According to PET-MAD-S 1.6 (machine-learned potential), TiZrSn2Bi2 (P4mm) (remark: without LO-TO splitting) has a highest zone-center phonon of 211 cm⁻¹. At the SG4 level, orthorhombic BAl₃P₃Sb (Pmm2, no. 25) (remark: without LO-TO splitting) shows a highest zone-center phonon of 530 cm⁻¹. According to PET-OMat-S (machine-learned potential), trigonal CdPb₂STe₂ (P3̄m1, no. 164) (remark: without LO-TO splitting) has a highest zone-center phonon of 173 cm⁻¹. At the PET-OMAD-S (machine-learned potential) level, orthorhombic MoSi₂ (molybdenum disilicide) (Cmcm, no. 63) (remark: without LO-TO splitting) shows a highest zone-center phonon of 370 cm⁻¹. Experimentally, MoSi2 (I4/mmm) has a highest zone-centre phonon of 440 cm⁻¹ (Raman scattering). According to LDA, orthorhombic In₃SbTe₂ (IST) (Immm, no. 71) (under 0.5 GPa pressure) (remark: without LO-TO splitting) has a highest zone-center phonon of 138 cm⁻¹. At the r2SCAN level, CdSiP2 (I-42d) (-1% biaxial strain in the (001) plane) (remark: without LO-TO splitting) shows a highest zone-center phonon of 483 cm⁻¹. According to PET-OMat-S (machine-learned potential), rhombohedral ordered Mg₀.₄Hg₀.₂Zn₀.₄S (R3m, no. 160) (remark: without LO-TO splitting) has a highest zone-center phonon of 377 cm⁻¹. According to r²SCAN+rVV10, trigonal PtZrHfSe₆ (P3m1, no. 156) (ε_biax = +1% in the (0001) plane) (remark: without LO-TO splitting) has a highest zone-center phonon of 261 cm⁻¹. According to HSE06+D3, triclinic C₂INO (P1̄, no. 2) (under 4 GPa pressure) (remark: without LO-TO splitting) has a highest zone-center phonon of 2373 cm⁻¹. At the r2SCAN level, MoNi2Al (P4/mmm) (+3% shear strain between [110] and [001]) (remark: without LO-TO splitting) shows a highest zone-center phonon of 345 cm⁻¹. At the PBEsol level, monoclinic ZnPbBaO₂Br₂ (Cm, no. 8) (remark: without LO-TO splitting) shows a highest zone-center phonon of 626 cm⁻¹. At the PBEsol level, luzonite-type In₀.₂₅Ga₀.₇₅P (remark: without LO-TO splitting) shows a highest zone-center phonon of 357 cm⁻¹. At the PET-OMat-S (machine-learned potential) level, tetragonal Zn₄Co₃Rh (P4/mmm, no. 123) (at the lattice parameters of RhPt₃Zn₄) (remark: without LO-TO splitting) shows a highest zone-center phonon of 191 cm⁻¹. At the PBEsol level, orthorhombic ordered In₀.₇₅Ga₀.₂₅As₀.₇₅Sb₀.₂₅ (Pmm2, no. 25) (remark: without LO-TO splitting) shows a highest zone-center phonon of 236 cm⁻¹. At the PBEsol level, VNO (P21/c) (remark: without LO-TO splitting) shows a highest zone-center phonon of 785 cm⁻¹. At the MACE-MPA-0 (machine-learned potential) level, MgTiZn (P4/nmm) (remark: doubtful: it relaxed to a cell whose proportions differ from the given one's by over 8%; without LO-TO splitting) shows a highest zone-center phonon of 246 cm⁻¹.